With r2SCAN+SOC, we obtain for Hf₂FeIr₂NiAl₂ (P4̄m2) a magnetic moment of 0.03 μ_B/atom. Calculations on In₅GaP₆ (P3m1) with r²SCAN yield a mh* (harmonic average over directions) of 0.212 m0. With PBEsol+SOC, we obtain for Fe₅Al₃ (Im3̄m) (ε_biax = +2% in the (001) plane) a density of electronic states g(E) within roughly 0.2 eV on either side of the Fermi level of 1.036 states/eV per atom, a maximum spin magnetic moment on a single atom of 2.162 μ_B and a largest absolute orbital contribution to an atom's magnetic moment of 0.047 μ_B. Calculations on Ta2SnS6 (P1) (P1 order) with SG4 (remark: doubtful: it includes the strain energy of another functional's geometry) yield a ΔE relative to the C2/m configuration of 32.59 meV per atom. With TM, we obtain for chromium monosilicide (CrSi) (P2₁2₁2₁) (remark: doubtful: it includes the strain energy of another functional's geometry) a formation energy per atom of -0.39 eV/atom. In the lab, CrSi (P213) shows a formation enthalpy of -13.1 kcal/mol (298 K). Calculations on PtIr₂Si₂ (P3̄m1) with PET-OMat-S (machine-learned potential) yield a c44 of 40.51 GPa, a polycrystalline Poisson's ratio ν (Hill average) of 0.402, a polycrystalline P-wave velocity of 4.327 km s⁻¹, a polycrystalline transverse sound velocity of 1.752 km s⁻¹ and a Debye temperature from elastic wave velocities of 240.0 K. With r2SCAN0, we obtain for Al2SiO5 (Pnnm) a computed min. direct gap of 7.930 eV and a median of the energy distribution of optical transitions of 16.45 eV. Experimentally, Al2SiO5 (Pnnm) has a band gap of 9.2 eV (andalusite, 300 K, normal-incidence specular reflectance). With BEEF-vdW, we obtain for Hg₂BeTe₃ (P3̄m1) a lowest Γ-point phonon frequency excluding acoustic modes (imaginary reported as negative) of -93.28 cm⁻¹. Calculations on chromous sulfide (CrS) (P6₃/mmc) (+2.4% (0001) biaxial strain, out-of-plane dimension fixed) with DFT-LDA yield a strain energy Es of 5.309 meV per atom and a mean in-plane normal stress in the tension-positive convention of 3.258 GPa. With r2SCAN+rVV10, we obtain for Sc₃TeS₂ (P3̄m1) (at p = 3 GPa) a computed band gap of 0.00 eV. With GW (G₀W₀@r2SCAN), we obtain for Ba3SSe2 (P-3m1) (+2% biaxial strain in the (11-20) plane) a computed min. direct gap of 3.636 eV. With r²SCAN, we obtain for MoWPt4 (C2/m) (+1.6% biaxial strain in the (100) plane) a longest Pt–X distance (X = first-shell neighbor) of 2.864 Å and a strain along the (100) plane normal of -1.071 %. With GGA-PBEsol, we obtain for Mn₃FeV₂Al₂ (Fmmm) (remark: doubtful) a bulk modulus B0 of 210 GPa. With PET-OMat-S (machine-learned potential), we obtain for cubic trihafnium tetranitride (uniaxial strain ε = -2.4% along [111]) a volume of 10.7 Å3/atom. In the lab, unstrained Hf3N4 (I-43d) shows a volume of 10.75 Å³/atom (diffraction). With DFT-LDA, we obtain for BaAg₂IrF₈ (P2/m) a density of electronic states g(E) within roughly 0.4 eV on either side of the Fermi level of 0.591 states/eV per atom. With LDA (VWN), we obtain for ScNi2Sb (Fm-3m) a density of electronic states g(E) within roughly 0.2 eV on either side of the Fermi level of 0.481 states/eV per atom and a mean Fermi velocity ⟨vF⟩ of 3.765 10⁵ m/s. Calculations on NCl (F4̄3m) with DFT-LDA yield a density of electronic states g(E) within roughly 0.2 eV on either side of the Fermi level of 0.997 states/eV per atom and a mean Fermi velocity ⟨vF⟩ of 3.528 10⁵ m/s. Calculations on molybdenum monocarbide (MoC) (F4̄3m) with r²SCAN yield a formation energy per atom of 0.36 eV/atom. When MoC (phase not stated) is measured, the formation enthalpy is -2 kcal/mol (298 K). With r2SCAN+D3(BJ), we obtain for HfZr₂SnTe₈ (P2/m) a computed band gap of 0.00 eV. Calculations on Ga₂Al₃PAs₄ (Imm2) (constrained to the In₂Al₃PAs₄ lattice) with HSE yield a computed min. direct gap of 1.631 eV. With OFR2, we obtain for InAl₄P₂As₃ (Imm2) (constrained to the InGa₄P₂As₃ lattice) a computed min. direct gap of 1.113 eV. Calculations on Cr₈Ir (I4/mmm) (uniaxial strain ε = +3% along [001]) with GGA-PBEsol yield a volume of 11.7 Å3/atom. With r²SCAN, we obtain for MgSn3C4N8 (R-3m) a c13 of 59.45 GPa, a c33 of 191.0 GPa, a c44 of 19.10 GPa, a polycrystalline Poisson's ratio ν (Hill average) of 0.346, a polycrystalline P-wave velocity of 5.221 km s⁻¹ and a polycrystalline transverse sound velocity of 2.534 km s⁻¹. With HSE, we obtain for LuRuZn₄ (F4̄3m) a volume of 15.3 Å3/atom. Calculations on V₂Se₅ (P2₁/m) with HSE06+D3(BJ) yield a maximum spin magnetic moment on a single atom of 1.650 μ_B. Calculations on Co₂HfSi₂ (I4/mmm) (uniaxial strain ε = +2% along [110]) with PET-OMat-S (machine-learned potential) yield a volume of 13.5 Å3/atom. With GGA-PBE, we obtain for Pd14Ni6Sb7 (R-3) an a-axis length of 11.76 Å and a c-axis lattice parameter of 10.90 Å. Calculations on Zr₄AuIn₃ (P4/mmm) with r²SCAN yield a formation energy per atom of -0.47 eV/atom. Calculations on orthorhombic ZnGeN2 (Pna21) (+2.25% uniaxial strain along [100]) with r²SCAN yield a longest N–X distance (X = first-shell neighbor) of 2.061 Å and a ⟨ε⊥⟩ of -0.544 %. With mBEEF, we obtain for FeNiF₆ (R3̄) (at p = 8 GPa) a magnetic moment of 0.75 μ_B/atom. With r²SCAN, we obtain for Sr₄N₄ClF (C2) a formation energy per atom of -1.53 eV/atom. With B3PW91, we obtain for Mg₂BiSbO₆ (R3̄) a photon energy at which the absorption coefficient reaches 10 μm⁻¹ of 4.725 eV, a reflectance at 589 nm of 11.46 %, a 589 nm refractive index of 2.024, a k at 589 nm of 0.000, a 193 nm refractive index of 2.759 and a k at 193 nm of 0.844.